DFT results

Crystal; Space group; System; Theory; Remark; Result; measured
Be3HgO4; I-42m; -; DFT (PBE); without LO-TO splitting; highest-frequency Γ mode without LO–TO splitting 668 cm⁻¹; -
CaGe2O5; P-1; +3% uniaxial strain along [010], other dimensions held; DFT (r2SCAN); -; hole effective mass m_h* harmonically averaged over directions 2.978 mₑ; -
PbSnSTe; R3m; -; PW91; doubtful: the gap is so narrow that the bands may be crossed or inverted; calculated min. direct gap 0.140 eV; -
MoC2; P63/mmc; -; vdW-DF; doubtful: it includes the strain energy of another functional's geometry; heat of formation 0.97 eV atom⁻¹; -
tetragonal Ag2HgI4; -; -; DFT (PBEsol); -; mean atomic volume 36.0 Å3/atom; volume 36.01 Å³/atom (diffraction)
SnSi5C6; P3m1; under biaxial strain of +2.25% in the (0001) plane; PET-OMat-S (machine-learned potential); -; "energy relative to the unstrained structure 16.06 meV atom⁻¹; average in-plane stress (tensile positive) 9.608 GPa"; -
ZnSiSb2; P4/mmm; -; DFT (PBEsol); doubtful; average v_F 10.53 10⁵ m/s; -
fluorite-type NiSi2; -; +2% uniaxial deformation along [111], cell otherwise fixed; PET-OMAD-S (machine-learned potential); -; lowest zone-center optical phonon frequency (negative if imaginary) 291.0 cm⁻¹; -
TaNbO5; P2/m; -; DFT (PBEsol); -; mean atomic volume 17.3 Å3/atom; -
HfTiNb2C2N2; P3m1; -; DFT (LDA); -; calculated band gap 0.00 eV; -
Al4B2N3Sb3; P3m1; -; DFT (LDA); doubtful: it includes the strain energy of another functional's geometry; heat of formation -0.34 eV atom⁻¹; -
W2CSi; R-3m; -; SCAN; -; "density of states N(E) averaged over approximately E_F ± 0.2 eV 0.519 states/eV per atom; average v_F 5.332 10⁵ m/s"; -
TaMoW2; P2/m; -; DFT (PBEsol); -; "mass density 16.73 g/cc; average distance from each atom to its closest neighbor 2.737 Å; lattice parameter along the a axis 2.758 Å; lattice constant b 4.491 Å; c-axis lattice parameter 5.249 Å; lattice angle β of the conventional cell 100.3 degrees"; -
rock-salt VO; Fm-3m; -; DFT (PBE); -; "density of states N(E) averaged over approximately E_F ± 0.2 eV 1.240 states/eV per atom; average v_F 4.148 10⁵ m/s"; -
CoNiSi2; Pmn21; under biaxial strain of +2% in the (001) plane; DFT (LDA); -; "density of states N(E) averaged over approximately E_F ± 0.2 eV 0.327 states/eV per atom; energy relative to the unstrained structure 9.820 meV atom⁻¹; average in-plane stress (tensile positive) 6.766 GPa"; -
LaIrSi3; I4mm; under biaxial strain of -3% in the (001) plane; DFT (PBEsol); -; lowest zone-center optical phonon frequency (negative if imaginary) 122.0 cm⁻¹; -
GeSi3; P2/m; under biaxial strain of +1.6% in the (001) plane; PET-MAD-S 1.6 (machine-learned potential); -; lowest zone-center optical phonon frequency (negative if imaginary) 88.92 cm⁻¹; -
TaMoCo6; P4/mmm; pressure: 7.5 GPa; DFT (PBE); -; density of states N(E) averaged over approximately E_F ± 0.2 eV 0.909 states/eV per atom; -
Si5C4Sn; R3m; pressure: 5 GPa; DFT (PBEsol); -; "lattice parameter along the a axis 3.268 Å; c-axis lattice parameter 42.83 Å; mass density 3.863 g/cc; average distance from each atom to its closest neighbor 1.890 Å; minimum first-shell coordination distance d_min of Sn 2.100 Å; d_max from Sn to its first coordination shell 2.100 Å"; -
SnSi3; P3m1; under biaxial strain of +1.6% in the (0001) plane; hybrid DFT (HSE06); -; calculated band gap 0.37 eV; -
HfZrMo2O8; C222; -; DFT (PBEsol); -; heat of formation -2.72 eV atom⁻¹; -
hcp Co; P63/mmc; under biaxial strain of +2.4% in the (0001) plane; DFT (PBEsol); -; "density of states N(E) averaged over approximately E_F ± 0.2 eV 0.862 states/eV per atom; electron spin polarization in an energy window around E_F -62.43 %; largest on-site spin moment 1.608 μ_B; energy relative to the unstrained structure 17.33 meV atom⁻¹; average in-plane stress (tensile positive) 10.96 GPa"; unstrained Co (P63/mmc): ordered moment 1.71 μB (powder, for Co)
TaSnS4; Cmmm; -; MACE-MPA-0 (machine-learned potential); doubtful: it relaxed to a cell whose proportions differ from the given one's by over 8%; lowest zone-center optical phonon frequency (negative if imaginary) -52.83 cm⁻¹; -
Mo2SeTe3; Pm; under biaxial strain of +1% in the (001) plane; DFT (LDA); -; mean atomic volume 23.8 Å3/atom; -